Calculated properties

AlN [P6_3/mmc, #194] by LDA (remark: without LO-TO splitting) -> highest zone-center phonon frequency 879 cm⁻¹ [experiment: AlN (F-43m): highest zone-centre phonon = 646 cm⁻¹ (film, infrared spectroscopic ellipsometry)]
Cd2HgTe3 [I-4m2, #119], biaxially strained by -2.4% in the (001) plane by Stillinger-Weber (force field) -> volume 33 Å³ per atom
Cs2Pt3S2Se2 [Fmm2] by GGA-PBE (remark: doubtful) -> mean electron effective mass 1.06 electron masses
Ba2FeF6 [Cmce, #64] by r²SCAN -> largest spin moment on one atom 3.670 μB [experiment: Ba2FeF6 (I4/mmm): ordered moment = 3.46 μB (for Fe, 4.2 K)]
GeSi2N4 [P21/m], -0.8% biaxial strain in the (001) plane by GGA-PBE -> volume 11 Å³ per atom
Ni3Cu [P-6m2, #187] by GGA-PBEsol -> density 9.369 g/cm³, mean distance to the nearest neighbour 2.451 Å, lattice constant a 2.457 Å, lattice constant c 8.122 Å, mean distance from the Ni site to its 12 nearest neighbours 2.462 Å
SnPbSeTe, two-dimensional structure by r²SCAN -> computed smallest direct gap 1.055 eV
TaRu3N4 [P-3m1, #164] by GGA-PBE -> volume 11 Å³ per atom
PtNi5Al2 [R-3m] by EAM (force field) -> shear modulus (Hill average) 38.01 GPa, Young's modulus (Hill average) 104.7 GPa, elastic constant C11 230.1 GPa, elastic constant C12 110.5 GPa, elastic constant C13 84.14 GPa, elastic constant C33 257.8 GPa
ZrCuPb [P6_3/mmc, #194], biaxially strained by -1.2% in the (0001) plane by GGA-PBE -> density of states within about 0.2 eV of the Fermi level 0.377 states/eV per atom, energy relative to the unstrained cell 3.406 meV/atom, mean in-plane stress, positive in tension -2.382 GPa
AgReO4 [I4_1/a, #88], biaxially strained by +2.4% in the (100) plane by GGA-PBEsol (remark: doubtful) -> hole mass (harmonic mean over directions) 2.122 m_e
CdMgTe2 [P3m1], +0.8% biaxial strain in the (0001) plane by GGA-PBEsol -> lattice constant a 4.612 Å, lattice constant c 7.413 Å, density 4.766 g/cm³, mean distance to the nearest neighbour 2.803 Å, shortest distance from Mg to its first shell of neighbours 2.797 Å, longest distance from Mg to its first shell of neighbours 2.800 Å
Mg3Cd2Zn3O8 [P3m1, #156] by MACE-MPA-0 (machine-learned potential) -> bulk modulus 105 GPa
Na2SnCSiO7 [P2_1/m, #11] by GGA-PBE -> mean electron effective mass 0.61 electron masses
HfTa2C3 [I4/mmm, #139], [100] axis strained uniaxially by +0.8% by GGA-PBEsol -> density of states within about 0.2 eV of the Fermi level 0.287 states/eV per atom, energy relative to the unstrained cell 1.072 meV/atom, uniaxial stress, positive in tension 3.692 GPa
BaMnSb2 [I4/mmm, #139] by GGA-PBEsol -> net magnetic moment 0.0 μB per atom
Pb3Cd3STe5 [Pmmm, #47] by SevenNet-0 (machine-learned potential) (remark: without LO-TO splitting) -> highest zone-center phonon frequency 116 cm⁻¹
MnFePd3Ni3 [Pmmm, #47], [010] axis strained uniaxially by +2.4% by GGA-PBEsol -> volume 13 Å³ per atom
W2Mo2SeTe7 [P3m1] by vdW-DF-cx -> hole mass (harmonic mean over directions) 1.297 m_e
MgLiSn [F-43m], +1% uniaxial strain along [111] by GGA-PBE -> density of states within about 0.2 eV of the Fermi level 0.429 states/eV per atom, mean Fermi velocity 8.347 10⁵ m/s
LaAl2B [P6_222, #180], [11-20] axis strained uniaxially by +1% by GGA-PBE -> lattice constant c 8.240 Å, density 4.486 g/cm³, mean distance to the nearest neighbour 2.434 Å, shortest distance from B to its first shell of neighbours 2.203 Å, longest distance from B to its first shell of neighbours 2.214 Å, mean transverse strain -0.291 %
Ta4SeP, sheet by GGA-PBEsol -> density of states within about 0.2 eV of the Fermi level 0.400 states/eV per atom
PdCo3 [P-6m2] by GGA-PBE -> density of states within about 0.2 eV of the Fermi level 1.030 states/eV per atom, mean Fermi velocity 2.877 10⁵ m/s, spin polarisation near the Fermi level -70.26 %, largest spin moment on one atom 1.798 μB, Drude plasma energy (mean over directions) 5.828 eV, Drude plasma energy (in the basal plane) 6.069 eV
NiAuAg6In4 [Cm] by r²SCAN (remark: doubtful: it includes the strain energy of another functional's geometry) -> formation energy 0.0 eV per atom
LiAlFe4Se8 [F-43m], on the lattice of LiAlCo4Se8 by GGA-PBEsol -> density of states within about 0.4 eV of the Fermi level 0.792 states/eV per atom, spin polarisation near the Fermi level -62.17 %, largest spin moment on one atom 0.940 μB
LiFe6In3Sb3 [P-6m2] by GGA-PBEsol -> density 8.306 g/cm³, mean distance to the nearest neighbour 2.636 Å, lattice constant a 5.308 Å, lattice constant c 8.619 Å, mean distance from the Fe site to its 10 nearest neighbours 2.658 Å
In4GaP2As3 [Imm2] by GGA-PBEsol -> volume 26 Å³ per atom
LiCuInS3 [Imm2, #44], under 1.5 GPa by GGA-PBE -> longest distance from Cu to its first shell of neighbours 2.325 Å, change in volume -2.714 %
Ag4CuAl5 [P-6m2, #187] by revPBE -> density of states within about 0.2 eV of the Fermi level 0.275 states/eV per atom
NaO [P-62m], -2.4% biaxial strain in the (11-20) plane, other dimensions held by GGA-PBE -> mean distance to the nearest neighbour 1.948 Å, shortest distance from Na to its first shell of neighbours 2.306 Å, longest distance from Na to its first shell of neighbours 2.455 Å
YSc2InN4 [P4/mmm, #123] by SevenNet-0 (machine-learned potential) -> formation energy -1.3 eV per atom
TiO2 [Fd-3m, #227] by PBE0 -> computed smallest direct gap 5.686 eV [experiment: TiO2 (anatase, I41/amd): smallest direct gap = 3.5 eV]